1. InAl2N3 (space group P3m1), +3% isotropic strain within the (0001) plane: PBEsol unit-cell edge length a 3.324 Å, lattice constant c 7.901 Å, ρ_calc 4.630 g/cm³, mean NN distance 1.936 Å, shortest N–neighbor distance in the first coordination shell 1.867 Å, maximum first-shell bond length around nitrogen 2.177 Å
2. AlBAs2 (space group P-4m2), +2% isotropic strain within the (001) plane: PBEsol unit-cell edge length a 3.715 Å, lattice constant c 5.342 Å, ρ_calc 4.227 g/cm³, mean NN distance 2.234 Å, shortest Al–neighbor distance in the first coordination shell 2.413 Å, maximum first-shell bond length around aluminum 2.413 Å
3. NaNCO (space group R3m): r2SCAN unit-cell edge length a 3.561 Å, lattice constant c 15.07 Å, ρ_calc 1.956 g/cm³, mean NN distance 1.504 Å [expt.: a = 3.576, c = 15.1 Å, density = 1.937 g/cm³ (F5_1 type)]
4. hcp Sc, external pressure of 4 GPa: PBEsol unit-cell edge length a 3.212 Å, lattice constant c 4.968 Å, ρ_calc 3.364 g/cm³, mean NN distance 3.100 Å, shortest Sc–neighbor distance in the first coordination shell 3.100 Å, maximum first-shell bond length around scandium 3.212 Å [expt.: Sc (P63/mmc) at ambient pressure: a = 3.309, c = 5.268 Å (diffraction); Sc (α, P63/mmc) at ambient pressure: density = 2.99 g/cm³ (293 K)]
5. B20 PtAl (space group P213), at 2.5 GPa: PBEsol unit-cell edge length a 4.849 Å, ρ_calc 12.94 g/cm³, mean NN distance 2.587 Å, shortest Pt–neighbor distance in the first coordination shell 2.587 Å, maximum first-shell bond length around platinum 2.603 Å, relative volume variation -1.190 % [expt.: PtAl (P213) at ambient pressure: density = 12.8 g/cm³ (X-ray); PtAl (cubic chiral B20 (FeSi type), P213) at ambient pressure: a = 4.864 Å (300 K, powder XRD)]
6. Al (space group Fm-3m), at 6 GPa: PBEsol unit-cell edge length a 3.931 Å, ρ_calc 2.950 g/cm³, mean NN distance 2.780 Å, shortest Al–neighbor distance in the first coordination shell 2.780 Å, maximum first-shell bond length around aluminum 2.780 Å, relative volume variation -6.099 % [expt.: Al (cubic, Fm-3m) at ambient pressure: density = 2.7 g/cm³ (293 K); Al (fcc, Fm-3m) at ambient pressure: a = 4.049 Å (powder XRD)]
7. K2PdF4 (space group P4/mmm): r2SCAN (remark: doubtful) unit-cell edge length a 6.082 Å
8. YPd2Si2 (space group I4/mmm): PBEsol unit-cell edge length a 4.094 Å, lattice constant c 9.916 Å, ρ_calc 7.151 g/cm³, mean NN distance 2.525 Å [expt.: a = 4.128, c = 9.857 Å (powder, X-ray diffraction)]